DFT results

crystal & space group & case & theory & remark & result & experiment \\
\hline
ordered Mg$_{0.75}$Zn$_{0.25}$O & C2/m, #12 & Au-for-Zn substitution (Au$_{Zn}$), 1 out of 4 & r²SCAN & - & lattice constant a 10.02 Å; lattice constant b 3.025 Å; lattice constant c 5.192 Å; mean distance from the doped site to its 6 nearest neighbours 2.288 Å; change in volume per atom 3.067 % & - \\
Be2Mn & P63/mmc & - & GGA-PBE & - & density of states within about 0.4 eV of the Fermi level 0.640 states/eV per atom & - \\
MnP-type molybdenum monoarsenide & - & (001) surface plane, d$_{slab}$ = 12.8 Å & WC & - & density of states within about 0.2 eV of the Fermi level 0.753 states/eV per atom & - \\
ordered Zn$_{0.25}$Cd$_{0.75}$O & P$\bar{4}$3m, #215 & Mg-for-Zn substitution (Mg$_{Zn}$), 1 out of 4 & PBE+D3(BJ) & - & substitution energy -2.52 eV & - \\
Ta$_{2}$NbC$_{3}$ & C2/m, #12 & (100) surface plane, d$_{slab}$ = 6.7 Å & r²SCAN & doubtful: it includes the strain energy of another functional's geometry & surface energy 1.61 J/m2 & - \\
SnHfS3 & Pnma & (010) surface, 5.5 Å film & HSE & - & calculated band gap 2.39 eV & - \\
SbFeO$_{3}$ & R3c, #161 & Zn-for-Sb substitution (Zn$_{Sb}$), 1 out of 6 & GGA-PBEsol & doubtful & net spin moment of the cell 0.123 μB; largest spin moment on one atom 3.682 μB & - \\
ordered Ge$_{2}$Sn$_{0.5}$Si$_{0.5}$N$_{4}$ & R3m, #160 & neutral H at an interstitial site (H$_{i}$), periodic cell with 28 atoms & GGA-PBE & - & calculated widest gap near the Fermi level 1.281 eV; calculated gap between filled and empty levels 0.000 eV & - \\
Ta (elemental tantalum) & Im$\bar{3}$m, #229 & (110) surface plane, d$_{slab}$ = 13.9 Å & GGA-PBE & - & surface energy 2.34 J/m2 & Ta (Im-3m): mean surface energy 2.5 J/m² (at the melting point) \\
Al4N3F3 & C2 & (100) surface, 16.4 Å film & PET-MAD-S 1.6 (machine-learned potential) & - & surface energy 1.94 J/m2 & - \\
AgCuSn & I4/mmm, #139 & (100) surface plane, d$_{slab}$ = 4.1 Å & r²SCAN & - & density of states within about 0.2 eV of the Fermi level 0.482 states/eV per atom & - \\
ordered WS$_{1.5}$Se$_{0.5}$ & P2/m, #10 & - & rev-vdW-DF2 & - & mean spacing of the layers 6.304 Å & - \\
Cu3Au-type Ni$_{3}$Mn & - & (111) surface plane, d$_{slab}$ = 8.1 Å & PW91 & - & magnetic moment 1.34 μB/atom & - \\
TiSe2 & - & sheet & GGA-PBE & - & work function 5.36 eV & - \\
ScInAlN$_{3}$ & Cm, #8 & - & GGA-PBEsol & - & volume 10.8 Å³/atom & - \\
baddeleyite-type hafnium dioxide & - & - & GGA-PBEsol & - & calculated widest gap near the Fermi level 3.959 eV; calculated gap between filled and empty levels 3.959 eV & band gap 5.8 eV (monoclinic) \\
delta-MoN & P63mc & S substituting for N (site 2 of 2), 4.17% S & GGA-PBEsol & - & lattice constant a 5.716 Å; lattice constant c 5.648 Å; mean distance from the doped site to its 6 nearest neighbours 2.296 Å; change in volume per atom 1.911 % & - \\
Bi$_{2}$Se$_{3}$ (bismuth triselenide) & - & Cl-for-Se substitution (Cl$_{Se}$) (6-fold site) in a sheet, +1% in-plane biaxial strain, 4.76% Cl doping & GGA-PBE & - & calculated widest gap near the Fermi level 0.763 eV; calculated gap between filled and empty levels 0.000 eV & - \\
ordered SrHf$_{0.5}$Zr$_{0.5}$O$_{3}$ & Pmna, #53 & neutral vacancy on the Zr sublattice (V$_{Zr}$), periodic cell with 40 atoms & GGA-PBEsol & - & mean outward shift of the defect site's first shell of neighbours 0.064 Å; largest shift of a host atom 0.296 Å & - \\
rock-salt lutetium monoselenide & Fm$\bar{3}$m, #225 & (110) surface plane, d$_{slab}$ = 5.9 Å & GGA-PBE & - & density of states within about 0.2 eV of the Fermi level 0.606 states/eV per atom & - \\
L10 FePd & P4/mmm & neutral Fe vacancy, under +1.2% of biaxial strain in the (001) plane, 32-atom cell, Fe-rich & GGA-PBE & - & formation energy 1.31 eV & - \\
InGa3Al2N6 & Cm & - & r²SCAN & - & lattice constant a 11.85 Å; lattice constant b 3.208 Å; lattice constant c 7.644 Å; β of the conventional cell 105.0 ° & - \\
cubic BaSnO3 & Pm-3m & Sr substituting for Ba, 1 in 7 & GGA-PBE & - & calculated widest gap near the Fermi level 0.612 eV; calculated gap between filled and empty levels 0.612 eV & undoped BaSnO3 (cubic perovskite, Pm-3m): band gap 2.95 eV (single crystal, optical transmission) \\
KRbSn$_{2}$O$_{3}$ & R$\bar{3}$m, #166 & neutral vacancy on the K sublattice (V$_{K}$), 28-atom cell, chemical potentials of the pure elements & GGA-PBEsol & - & formation energy 2.57 eV & - \\
Ga3AlN4 & Pmc21 & - & MACE-MPA-0 (machine-learned potential) & - & volume 11.4 Å³/atom & - \\
CoPt & R$\bar{3}$m, #166 & (11$\bar{2}$0) surface plane, d$_{slab}$ = 9.3 Å & rev-vdW-DF2 & - & calculated band gap 0.00 eV & bulk CoPt (phase not stated): band gap 0 eV (metallic, no gap) \\
L21 Ru$_{2}$FeSi & - & (110) surface plane, d$_{slab}$ = 6.3 Å & r²SCAN & doubtful: it includes the strain energy of another functional's geometry & surface energy 2.46 J/m2 & - \\
cuprite-type argentous oxide & - & (111) surface plane, d$_{slab}$ = 5.4 Å & PET-MAD-S 1.6 (machine-learned potential) & - & surface energy 0.69 J/m2 & - \\
CuIr$_{3}$ & Pm$\bar{3}$m, #221 & - & PET-OMat-S (machine-learned potential) & - & volume 14.1 Å³/atom & - \\
pyrite-type nickel diarsenide & - & neutral vacancy on the Ni sublattice (V$_{Ni}$), 24-atom supercell, As-rich conditions & GGA-PBEsol & doubtful: it includes the strain energy of another functional's geometry & formation energy 2.11 eV & - \\
ScSi2TaO8 & I-4m2 & - & LDA & - & bulk modulus 246 GPa & - \\
Al$_{3}$AsSb$_{2}$ & P3m1, #156 & Si-for-Sb substitution (Si$_{Sb}$) (site 4 of 4), dopant: Si, 6.25% & HSE & - & calculated widest gap near the Fermi level 0.936 eV; calculated gap between filled and empty levels 0.000 eV & - \\